trigonal In3Ag2Co2Sb3 (space group P3m1), P = 4 GPa
functional: vdW-DF2
mean atomic volume: 23.7 Å3/atom

tetragonal BaPbCl4 (space group P4/mmm)
functional: r2SCANh
mean atomic volume: 30.6 Å3/atom

Au4TeSe5 (space group I4/m)
functional: BEEF-vdW
mean atomic volume: 22.6 Å3/atom

monoclinic MnZn13 (space group C2/m)
functional: HSEsol
remark: doubtful
mean atomic volume: 14.5 Å3/atom

trigonal BaSn2Te3 (space group P-3m1), P-3m1-ordered, unlike-pair fraction 33%
functional: PBEsol
mean atomic volume: 34.7 Å3/atom

orthorhombic BaAg2MnS4 (space group I222)
functional: PBEsol
mean atomic volume: 21.5 Å3/atom

GaAl4P4As (space group R3m)
functional: PET-OMAD-S (machine-learned potential)
mean atomic volume: 20.9 Å3/atom

trigonal CaSnSeO6 (space group P312)
functional: SevenNet-l3i5 (machine-learned potential)
mean atomic volume: 13.2 Å3/atom

orthorhombic W2Ru5Cu (space group Amm2)
functional: r2SCAN+rVV10
mean atomic volume: 13.7 Å3/atom

8H-ZnS, biaxially strained by +2.4% in the (11-20) plane
functional: r2SCAN
mean atomic volume: 20.1 Å3/atom
experimental value: unstrained ZnS (8-layer polytype, P63mc): volume 19.71 Å³/atom (diffraction)

Ga4Al2As3Bi3 (space group P3m1)
functional: SG4
mean atomic volume: 26.9 Å3/atom

monoclinic NiPtBi3 (space group P21/m), P = 4 GPa
functional: r2SCAN
mean atomic volume: 22.3 Å3/atom

orthorhombic TaCo (space group Pnma)
functional: PBEsol
mean atomic volume: 13.9 Å3/atom

rhombohedral SbGaO3 (space group R3m)
functional: MACE-MPA-0 (machine-learned potential)
mean atomic volume: 13.4 Å3/atom

YPt2Sn (space group P63/mmc)
functional: PET-OMat-S (machine-learned potential)
mean atomic volume: 20.5 Å3/atom

orthorhombic MnNF (space group Pmn21), P = 8 GPa
functional: MACE-MPA-0 (machine-learned potential)
mean atomic volume: 10.9 Å3/atom

monoclinic YScN2 (space group C2)
functional: MACE-MPA-0+D3(BJ) (machine-learned potential)
mean atomic volume: 12.9 Å3/atom

monoclinic ordered PbS0.4Se0.4Te0.2 (space group C2/m)
functional: PBEsol
mean atomic volume: 28.4 Å3/atom

YUBi2 (space group P4/mmm)
functional: PET-OMat-S (machine-learned potential)
mean atomic volume: 32.3 Å3/atom

rhombohedral Ag3NO3Se (space group R3c), +0.5% uniaxial strain parallel to [1-100]
functional: PBEsol
mean atomic volume: 14.7 Å3/atom

rhombohedral ZnGaAsS (space group R3m), biaxially strained by +0.8% in the (0001) plane
functional: r2SCAN+D3(BJ)-ATM
mean atomic volume: 21.3 Å3/atom

trigonal Mg3Cd2HgSe6 (space group P3m1), P = 2 GPa
functional: MACE-MPA-0 (machine-learned potential)
mean atomic volume: 27.6 Å3/atom

trigonal Ir3Si2 (space group P-3m1)
functional: r2SCAN
mean atomic volume: 14.2 Å3/atom

PbCdSn2Te4 (space group P2/m)
functional: HSE06
mean atomic volume: 31.6 Å3/atom

triclinic C10H6Se2 (space group P-1)
functional: r2SCAN+D3(BJ)
mean atomic volume: 11.6 Å3/atom
experimental value: volume 12.25 Å³/atom (298 K, diffraction)

TiNbMn4 (space group P-3m1)
functional: HSE03
mean atomic volume: 12.4 Å3/atom

Zn2CrAl3O8 (space group R-3m)
functional: r2SCAN
mean atomic volume: 9.7 Å3/atom

rhombohedral C6H12N3OP (space group R3m)
functional: MACE-MPA-0+D3(BJ) (machine-learned potential)
mean atomic volume: 9.1 Å3/atom
experimental value: volume 7.89 Å³/atom (diffraction)

SnPb2TeO4Br2 (space group Amm2)
functional: PET-OMat-S (machine-learned potential)
mean atomic volume: 21.1 Å3/atom

tetragonal B2PN (space group I-42d)
functional: PBEsol
mean atomic volume: 8.5 Å3/atom

B2 PtZr
functional: PET-OMat-S (machine-learned potential)
mean atomic volume: 18.9 Å3/atom
experimental value: volume 18.13 Å³/atom (diffraction)

Ba2Ru3O8 (space group C2/m)
functional: PBEsol
mean atomic volume: 14.5 Å3/atom